Computed values

r2SCAN+rVV10 gives the silver phosphide AgP2 (P21/c, No. 14) an average volume per atom of 18.6 Å³ per atom. When AgP2 (P21/c) is measured, the volume is 18.76 Å³/atom (diffraction).
r2SCAN meta-GGA predicts that the scandium zirconium nitride ScZrN2 (P4/mmm, No. 123) has a phonon-limited resistivity at room temperature along the most conductive direction (r2SCAN) of 10.12 μΩ cm, a r2SCAN electrical resistivity anisotropy ratio (max/min) of 1.09, a phonon-limited resistivity at 77 K from the Ziman formula (r2SCAN) of 0.56 μΩ cm, a r2SCAN phonon-limited TCR at room temperature of 0.482 % per K, a Drude relaxation time at room temperature (r2SCAN) of 10.3 fs and a ħω_p (r²SCAN) of 6.65 eV.
r2SCAN meta-GGA predicts that the lithium copper silver antimonide Li4CuAgSb2 (P-4m2, No. 115) has a bulk modulus B0 of 53 GPa.
r2SCAN meta-GGA predicts that B2AsP (Pna21, No. 33) has a LTC in the direction of easiest heat flow at room temperature from the phonon Boltzmann equation at the r2SCAN level of 223.84 W m⁻¹ K⁻¹.